{"formula": "monoclinic ZrMo3N4", "sg": "C2/m, No. 12", "xc": "PBEsol", "density of states within about 0.2 eV of the Fermi level [states/eV per atom]": 0.510}
{"formula": "wurtzite BeO", "sg": "P63mc", "xc": "TPSS", "calculated band gap [eV]": 7.46, "lab value": "band gap 10.4 eV"}
{"formula": "tetragonal Mn6AgNi", "sg": "P4/mmm, No. 123", "xc": "PBEsol", "remark": "doubtful", "volume [Å³/atom]": 11.2}
{"formula": "monoclinic ordered In0.2Ga0.6Al0.2P0.2As0.8", "sg": "Cm, No. 8", "xc": "r2SCAN", "volume [Å³/atom]": 23.3}
{"formula": "cubic lanthanum aluminium oxide", "sg": "Pm-3m, No. 221", "case": "biaxially strained by -2.4% in the (111) plane", "xc": "rSCAN", "calculated smallest direct gap [eV]": 4.043, "lab value": "unstrained LaAlO3 (perovskite, R-3c): band gap 5.6 eV"}
{"formula": "Al7P3As2Sb2", "sg": "R3m", "xc": "SevenNet-0 (machine-learned potential)", "lowest optical phonon at the zone centre (negative if imaginary) [cm⁻¹]": 27.58}
{"formula": "monoclinic ordered WHfS3.5Se0.5", "sg": "Pm, No. 6", "case": "at the lattice parameters of W2Mo2S7Se", "xc": "PBE+D3(BJ)", "density of states within about 0.4 eV of the Fermi level [states/eV per atom]": 0.520}
{"formula": "Mg2FeIrO6", "sg": "P21/c", "xc": "PBE+U", "largest spin moment on one atom [μB]": 4.220}
{"formula": "trigonal MgZn5STe5", "sg": "P3m1, No. 156", "xc": "PBEsol", "elastic constant C13 [GPa]": 29.64, "elastic constant C33 [GPa]": 98.59, "elastic constant C44 [GPa]": 15.41, "Poisson's ratio (Hill average)": 0.322, "longitudinal speed of sound in a polycrystal [km/s]": 3.828, "transverse speed of sound in a polycrystal [km/s]": 1.962}
{"formula": "In2Sb2S3Te3", "sg": "Cm", "xc": "PET-OMat-S (machine-learned potential)", "volume [Å³/atom]": 31.1}
{"formula": "Pb4SSe3", "sg": "Pmmm", "xc": "PET-OMAD-S (machine-learned potential)", "remark": "without LO-TO splitting", "highest zone-center phonon [cm-1]": 169}
{"formula": "rock-salt lanthanum monophosphide", "sg": "Fm-3m, No. 225", "xc": "PET-MAD-S 1.6 (machine-learned potential)", "bulk modulus [GPa]": 78, "lab value": "bulk modulus 67 GPa"}
{"formula": "rhombohedral digallium trisulfide", "sg": "R-3c, No. 167", "case": "biaxially strained by +1.2% in the (0001) plane", "xc": "CHGNet 0.3.0 (machine-learned potential)", "remark": "without LO-TO splitting", "highest zone-center phonon [cm-1]": 334, "lab value": "unstrained Ga2S3 (Cc): highest zone-centre phonon 411 cm⁻¹ (powder, infrared spectroscopy)"}
{"formula": "hexagonal Sc3Al", "sg": "P6_3/mmc, No. 194", "xc": "r2SCAN", "formation energy [eV/atom]": -0.30}
{"formula": "monoclinic ordered In0.75Al0.25N", "sg": "Pm, No. 6", "case": "biaxially strained by -1.5% in the (100) plane", "xc": "PBE0@PBE", "calculated smallest direct gap [eV]": 1.980}
{"formula": "B2 ScAl", "xc": "PBEsol", "bulk modulus [GPa]": 81}
{"formula": "GeSi7", "sg": "P-43m", "xc": "LDA", "remark": "without LO-TO splitting", "highest zone-center phonon [cm-1]": 501}
{"formula": "rhombohedral ordered ScIn0.5Ga0.5O3", "sg": "R32, No. 155", "case": "ordered, space group R32, 100% unlike pairs", "xc": "optB88-vdW", "remark": "doubtful", "hole mass (harmonic mean over directions) [m_e]": 2.342}
{"formula": "A15 Mo3Ir", "case": "biaxially strained by +1.2% in the (001) plane", "xc": "PBEsol", "volume [Å³/atom]": 15.3}
{"formula": "tetragonal ordered MnS0.5Se0.5", "sg": "P4mm, No. 99", "xc": "PBE+rVV10L", "remark": "doubtful: it includes the strain energy of another functional's geometry", "formation energy [eV/atom]": -0.59}
{"formula": "MnCr2O4", "sg": "I41md", "case": "+3% biaxial strain in the (100) plane", "xc": "WC", "magnetic moment [μB/atom]": 0.00, "lab value": "unstrained MnCr2O4 (spinel, Fd-3m): saturation moment per atom 0.166 μB"}
{"formula": "tetragonal ordered SrHf0.5Zr0.5O3", "sg": "P4/mmm, No. 123", "xc": "r2SCAN", "remark": "doubtful: it includes the strain energy of another functional's geometry", "formation energy [eV/atom]": -3.66}
{"formula": "monoclinic YLuSi2O7", "sg": "C2, No. 5", "xc": "MACE-MPA-0 (machine-learned potential)", "volume [Å³/atom]": 13.1}
{"formula": "orthorhombic ZrNbSi2", "sg": "Pmm2, No. 25", "case": "at the lattice parameters of TiNbSi2", "xc": "PBEsol", "mean distance to the nearest neighbour [Å]": 2.581, "mean distance from the Zr site to its 12 nearest neighbours [Å]": 2.782}